Simulation summary

Crystal & Symmetry & Case & Functional & Remark & Volume [Å³ per atom] & measured \\
\hline
MoNbN2 & P4/mmm & - & GGA-PBEsol & - & 10.2 & - \\
Mn$_2$K$_2$PAs & P4mm, No. 99 & - & MACE-MPA-0 (machine-learned potential) & doubtful: it relaxed to a cell whose proportions differ from the given one's by over 8% & 26.9 & - \\
AlAuLu$_2$Se$_5$ & P3m1, No. 156 & under 2 GPa & rev-vdW-DF2 & - & 22.8 & - \\
MnOsCoNi5 & Pmm2 & - & MACE-MPA-0 (machine-learned potential) & - & 11.7 & - \\
CaZn3O4 & Pm & - & rigid-ion Morse (force field) & - & 13.1 & - \\
Ge3SiO8 & Immm & - & r²SCAN & - & 8.9 & - \\
chalcopyrite AgGaSe2 & I-42d & +1.5% biaxial strain in the (001) plane & GGA-PBEsol & - & 24.6 & unstrained AgGaSe2 (I-42d): volume 24.42 Å³/atom (diffraction) \\
In$_3$As$_2$Sb & Imm2, No. 44 & [100] axis strained uniaxially by -1% & MACE-MPA-0 (machine-learned potential) & - & 31.7 & - \\
Pr3LaCo8P8 & P4/mmm & - & GGA-PBE & - & 15.7 & - \\
CuInO & P4$_3$22, No. 95 & under 3 GPa & GGA-PBEsol & - & 16.9 & - \\
CdHgTe2 & P-4m2 & at 3 GPa & GGA-PBEsol & - & 32.3 & - \\
Sn2S3Te & P3m1 & +1.2% biaxial strain in the (0001) plane & PBE+D3(BJ) & - & 24.9 & - \\